First-principles data

Compound, Symmetry, Method, Remark, Result, measured
Se4 Sr1 Tm2, #62, HSE06, 4f levels left out, calculated smallest direct gap 2.18 eV; calculated E_g^SOC 2.09 eV, -
2H-SnS2, #164, HSE06, -, calculated smallest direct gap 2.74 eV; calculated E_g^SOC 2.32 eV, "smallest direct gap 2.88 eV (optical measurement), band gap 2.1 eV (n-type)"
B6 C1 Li1, #71, HSE06, -, calculated smallest direct gap 3.49 eV, -
GaTaF6, P42/mcm, HSE06, -, calculated smallest direct gap 4.92 eV; calculated E_g^SOC 4.87 eV, -
As2 Se7 Sr10, #12, r2SCAN, -, calculated smallest direct gap 1.16 eV, -
As2 S3, #206, r²SCAN+rVV10, -, calculated smallest direct gap 2.06 eV, "As2 S3 (phase not stated): smallest direct gap 2.9 eV (single crystal, 10 K, strong direct-transition edge, optical absorption)"
Ba1 Sc2 Se4, #62, HSE06, -, calculated smallest direct gap 1.79 eV; calculated E_g^SOC 1.68 eV, -
BaAl2HfO6, P-1, r2SCAN, -, calculated smallest direct gap 5.55 eV, -
Bi1 Ge2 O6 Tl1, #2, HSE06, -, calculated smallest direct gap 4.00 eV, -
Bi1 La3 O6, #206, HSE06, -, calculated smallest direct gap 3.66 eV; calculated E_g^SOC 3.22 eV; ρ 6.67 g/cc; energy relative to the most stable decomposition products 53 meV/atom, -
As2 Ga1 In1, #33, HSE06, -, calculated smallest direct gap 0.81 eV; calculated E_g^SOC 0.69 eV, "Ga0.5In0.5As (alloy, F-43m): band gap 0.72 eV (polycrystal, 300 K, direct, n = 5e16 to 2.5e18 cm-3, photoconductivity), band gap 0.75 eV"
Al1 Be1 O4 Sc1, #62, HSE06, -, calculated smallest direct gap 6.39 eV, -
Cd1 Hg1 In4 Se8, #216, HSE06, -, calculated smallest direct gap 0.87 eV; calculated E_g^SOC 0.61 eV, -
Mg1 Te1, #194, HSE06, -, calculated smallest direct gap 2.17 eV; calculated E_g^SOC 1.28 eV, Mg1 Te1 (F-43m): band gap 3.5 eV (quoted in the Experimental column of Table 1); Mg1 Te1 (phase not stated): band gap 3.49 eV
Ruddlesden–Popper NaLaTiO4, -, HSE06, -, calculated smallest direct gap 4.37 eV; calculated E_g^SOC 4.25 eV, -
As2 Bi1 P7, #14, HSE06, -, calculated smallest direct gap 2.37 eV; calculated E_g^SOC 2.17 eV; ρ 3.29 g/cc, -
Ca7TiN6, Ibam, HSE06, -, calculated smallest direct gap 2.50 eV, -
Cs2MgS2, Ibam, HSE06, -, calculated smallest direct gap 4.13 eV, -
monoclinic CuO, #15, r²SCAN+U+rVV10, -, calculated smallest direct gap 1.45 eV, -
N1 O2 Sm1 Ti1, #26, r2SCAN, 4f levels left out, calculated smallest direct gap 2.12 eV, -
O7 P2 V1, #2, HSE06, -, calculated smallest direct gap 2.93 eV, -
LiBe2InSe4, I-4, HSE06, -, calculated smallest direct gap 2.75 eV; ρ 4.52 g/cc; energy relative to the most stable decomposition products 31 meV/atom, -
N4 O4 Si5, #26, HSE06, -, calculated smallest direct gap 6.58 eV, -
As1 Ca1 Ga1 O4 Sr2 Zn1, #129, HSE06, -, calculated smallest direct gap 1.27 eV; calculated E_g^SOC 1.17 eV, -
In2 O5 Si1, #58, HSE06, -, calculated smallest direct gap 4.03 eV; calculated E_g^SOC 3.88 eV; ρ 4.90 g/cc; energy relative to the most stable decomposition products 52 meV/atom, -
Ca1 Cs2 O8 Rb4 Te1 V2, #164, r2SCAN, -, calculated smallest direct gap 2.18 eV, -
Hf3 O20 Pb7, #13, HSE06, -, calculated smallest direct gap 1.71 eV; calculated E_g^SOC 1.72 eV, -
B2 S4 Sr1, #148, HSE06, -, calculated smallest direct gap 3.94 eV; calculated E_g^SOC 3.94 eV, -
Cu1 Se4 Tl2 V1, #13, r²SCAN+rVV10, -, calculated smallest direct gap 1.00 eV, -
Ba1 Na1 O6 Ta1 Zr1, #129, HSE06, -, calculated smallest direct gap 4.32 eV, -
Cu2 Ga2 S3 Te1, #5, HSE06, -, calculated smallest direct gap 1.77 eV; calculated E_g^SOC 1.73 eV, -
Cu2Ga2Si3P4S4, P-4, HSE06, -, calculated smallest direct gap 2.09 eV; ρ 3.50 g/cc; energy relative to the most stable decomposition products 44 meV/atom, -